{"formula": "GaNTi2", "sg": "P6_3/mmc, No. 194", "xc": "GGA-PBEsol", "bulk modulus B0 [GPa]": 172, "observed": "bulk modulus = 189 GPa (anvil cell compression)"}
{"formula": "perovskite erbium orthochromite", "xc": "r²SCAN+U", "bulk modulus B0 [GPa]": 214}
{"formula": "Mn2RaSb2", "sg": "I4/mmm, No. 139", "xc": "r²SCAN", "bulk modulus B0 [GPa]": 39}
{"formula": "LiSCN", "sg": "Pnma", "xc": "r²SCAN", "bulk modulus B0 [GPa]": 23}
{"formula": "N4Sc3Ti", "sg": "Cmmm, No. 65", "xc": "r²SCAN", "bulk modulus B0 [GPa]": 234}
{"formula": "CrV8", "sg": "I4/mmm, No. 139", "xc": "r²SCAN", "bulk modulus B0 [GPa]": 158}
{"formula": "wurtzite CdSe", "sg": "P63mc", "xc": "r²SCAN+rVV10", "bulk modulus B0 [GPa]": 54, "observed": "bulk modulus = 53.4 GPa"}
{"formula": "CV3Zr3", "sg": "Fd-3m, No. 227", "xc": "r²SCAN", "bulk modulus B0 [GPa]": 109}
{"formula": "ZrMn6GaGe5", "sg": "P-6m2", "xc": "r²SCAN", "bulk modulus B0 [GPa]": 141}
{"formula": "FeGe3Mn2", "sg": "Cmmm, No. 65", "xc": "r²SCAN", "bulk modulus B0 [GPa]": 128}
{"formula": "P2-NaCoO2", "sg": "P63/mmc", "xc": "r²SCAN", "bulk modulus B0 [GPa]": 159}
{"formula": "C2In2TaTi3", "sg": "P3m1, No. 156", "xc": "r²SCAN", "bulk modulus B0 [GPa]": 151}
{"formula": "F14K5Sc3", "sg": "P4/mnc, No. 128", "xc": "r²SCAN", "bulk modulus B0 [GPa]": 29}
{"formula": "I6Rb2Si", "sg": "Fm-3m, No. 225", "xc": "r²SCAN+rVV10", "bulk modulus B0 [GPa]": 15}
{"formula": "BGe2Ni6", "sg": "P-62m, No. 189", "xc": "r²SCAN", "bulk modulus B0 [GPa]": 209}
{"formula": "Cd2HgTe3", "sg": "Cc, No. 9", "xc": "r²SCAN", "bulk modulus B0 [GPa]": 40}
{"formula": "ordered PbTe0.75Se0.25", "sg": "P2/c, No. 13", "xc": "r²SCAN+rVV10", "bulk modulus B0 [GPa]": 47}
{"formula": "AuMgSb", "sg": "F-43m, No. 216", "xc": "r²SCAN", "bulk modulus B0 [GPa]": 79}
{"formula": "ordered Zr0.5Ti0.5B2", "sg": "P6/mmm, No. 191", "xc": "r²SCAN", "bulk modulus B0 [GPa]": 250}
{"formula": "CdLiRbTe2", "sg": "I-4m2, No. 119", "xc": "r²SCAN+rVV10", "bulk modulus B0 [GPa]": 22}
{"formula": "AsCdNa", "sg": "F-43m, No. 216", "xc": "r²SCAN", "bulk modulus B0 [GPa]": 45}
{"formula": "CrNbO4 (chromium orthoniobate)", "sg": "I4_1md, No. 109", "xc": "r²SCAN", "bulk modulus B0 [GPa]": 225, "observed": "CrNbO4 (alloy, P42/mnm): bulk modulus = 180 GPa"}
{"formula": "CaRh", "sg": "Pm-3m, No. 221", "xc": "r²SCAN", "bulk modulus B0 [GPa]": 77}
{"formula": "O9Se3Te", "sg": "Cc, No. 9", "xc": "r²SCAN", "bulk modulus B0 [GPa]": 22}